First-principles data

formula & space group & system & functional & calculated band gap [eV] & measured \\
\hline
Al$_{2}$GaO$_{6}$Sc & #146 & - & GW (G0W0 from PBE) & 6.9 & - \\
MoSi$_{6}$W$_{2}$ & #21 & - & HSEsol & 0.4 & - \\
Al$_{2}$As$_{3}$Ga & #119 & (100)-oriented surface, film 4.1 angstroms in thickness & HSE06@PBE & 2.5 & - \\
WS$_{2}$ (tungsten disulfide) & #194 & freestanding sheet, 3-layer-thick film & PBE0@PBE & 2.3 & WS2 (2H monolayer, P63/mmc): optical gap = 2.02 eV (monolayer, 300 K, photoluminescence) \\